{"formula": "beta-Ga2O3", "sg": "C2/m", "case": "neutral gallium vacancy (6-fold site), supercell size: 30 atoms", "expt.": "undoped Ga2O3 (C2/m): band gap 4.8 eV", "xc": "AM05", "computed largest E_g near the Fermi energy [eV]": 2.183, "computed highest occupied to lowest unoccupied eigenvalue gap [eV]": 0.000}
{"formula": "orthorhombic Mo2W", "sg": "Fmmm", "case": "(010)-oriented surface, thickness t = 8.9 Å", "xc": "GGA-PBEsol", "surface energy [J/m^2]": 3.25}
{"formula": "rhombohedral In2MgN2", "sg": "R-3m", "case": "(11-20)-oriented surface, thickness t = 8.3 Å", "xc": "GGA-PBE", "surface energy [J/m^2]": 1.10}
{"formula": "Hf4N3", "sg": "I4/mmm", "case": "P substituting for N (site 1 of 2), 6.67% P", "xc": "GGA-PBEsol", "D(E) averaged from about 0.4 eV below to about 0.4 eV above E_F [states/eV per atom]": 0.434}
{"formula": "monoclinic Ge3Si5Sn4", "sg": "Cm", "case": "neutral germanium vacancy (next to 3 Si and 1 Sn), 36-atom simulation cell, with respect to the elemental phases", "xc": "PET-OMat-S (machine-learned potential)", "E_f [eV]": 1.74}
{"formula": "monoclinic Bi2S3Sb2Te3", "sg": "Cm", "case": "nanosheet, 1-layer slab", "xc": "PBE+D3(BJ)", "ΔH_f [eV per atom]": -0.17}
{"formula": "monoclinic Ge8Pb3Si3", "sg": "Cm", "xc": "r²SCAN", "D(E) averaged from about 0.4 eV below to about 0.4 eV above E_F [states/eV per atom]": 0.112}
{"formula": "InGa2Al3N6", "sg": "P3m1", "case": "neutral Al-on-In antisite, 48-atom cell, from the pure elements", "xc": "GGA-PBE", "E_f [eV]": -3.65}
{"formula": "Sc4In3N7", "sg": "R-3m", "case": "Ti substituting for Sc (site 2 of 2), 25% Ti", "xc": "GGA-PBE", "a-axis length [Å]": 3.222, "cell parameter along the c axis [Å]": 55.28, "⟨d⟩ from the doped site to its 6 NNs [Å]": 2.203, "relative change in volume per atom [%]": -2.774}
{"formula": "rock-salt AsLa", "sg": "Fm-3m", "case": "(001)-oriented surface, thickness t = 12.4 Å", "xc": "r²SCAN", "E_vac − E_CBM [eV]": 3.71}
{"formula": "NaLiS2", "sg": "C2/m", "case": "(010) surface, 11.4 Å film", "xc": "HSE06@PBE", "ionization energy [eV]": 5.44}
{"formula": "rhombohedral GeSn", "sg": "R-3m", "case": "(0001)-oriented surface, H-capped slab of thickness 14.1 Å", "xc": "MACE-MPA-0 (machine-learned potential)", "excess energy per unit surface area vs. the bulk and free H2 molecules [J/m^2]": 0.306}
{"formula": "monoclinic S4SiSn2", "sg": "P2_1/c", "case": "antimony at the tin position (3-fold site), substitution level 1/8", "xc": "rev-vdW-DF2", "remark": "doubtful", "a-axis length [Å]": 8.227, "relative change in volume per atom [%]": -0.542}
{"formula": "rock-salt LaSe", "xc": "PBE+SOC", "D(E) averaged from about 0.2 eV below to about 0.2 eV above E_F [states/eV per atom]": 0.640, "mean Fermi speed [10⁵ m/s]": 6.418}
{"formula": "trigonal CuMgSb2Sr", "sg": "P3m1", "case": "(11-20)-oriented surface, thickness t = 8.9 Å", "xc": "GGA-PBEsol", "surface energy [J/m^2]": 0.55}
{"formula": "hexagonal CuRh", "sg": "P-6m2", "xc": "SevenNet-0 (machine-learned potential)", "second-order elastic constant C44 [GPa]": 52.82, "Poisson's ratio ν_H in the Hill approximation": 0.370, "polycrystalline longitudinal sound velocity [km/s]": 5.122, "v_t (polycrystal) [km/s]": 2.329, "Debye temperature from elastic constants [K]": 329.3}
{"formula": "NbO4W", "case": "(010) thin film, film thickness ca. 11 Å, Miller indices {110} referred to the underlying tetragonal lattice", "xc": "GGA-PBE", "a-axis length [Å]": 2.798, "b-axis lattice constant [Å]": 7.037, "mean nearest-neighbor separation [Å]": 1.976, "distance between the outermost atomic planes [Å]": 10.00}
{"formula": "chalcopyrite AgGaS2", "sg": "I-42d", "expt.": "volume 21.15 Å³/atom (diffraction)", "xc": "DFT-LDA", "V/N [A^3/atom]": 20.5}
{"formula": "CdHg2ZnS4", "sg": "Cm", "case": "(010) surface, 4.1 Å film", "xc": "HSE06@PBE", "E_vac − E_CBM [eV]": 3.91}
{"formula": "zinc-blende CdTe", "sg": "F-43m", "expt.": "volume 34.01 Å³/atom (diffraction)", "xc": "PET-OMAD-S (machine-learned potential)", "V/N [A^3/atom]": 34.3}
{"formula": "rhombohedral Al6Ni", "sg": "R-3m", "xc": "GGA-PBEsol", "a-axis length [Å]": 2.822, "cell parameter along the c axis [Å]": 45.79, "D_calc [g/cm3]": 3.478, "mean nearest-neighbor separation [Å]": 2.663, "smallest interatomic separation [Å]": 2.450}
{"formula": "CoNiPd", "case": "(11-20) thin film, approximately 8 Å thick, with In on the outermost Pd sites", "xc": "GGA-PBEsol", "mean nearest-neighbor separation [Å]": 2.400, "distance between the outermost atomic planes [Å]": 7.116, "substituent–host NN distance in the slab [Å]": 2.662}
{"formula": "monoclinic AsSSbTe2", "sg": "C2/m", "case": "(010)-oriented surface, thickness t = 4.0 Å", "xc": "GGA-PBE", "mean nearest-neighbor separation [Å]": 2.501, "slab thickness between the outermost nuclei [Å]": 3.825, "smallest interatomic separation [Å]": 2.329}
{"formula": "orthorhombic HfO4W", "sg": "Cmmm", "case": "(010)-oriented surface, thickness t = 3.5 Å", "xc": "DFT-LDA", "D(E) averaged from about 0.2 eV below to about 0.2 eV above E_F [states/eV per atom]": 0.541}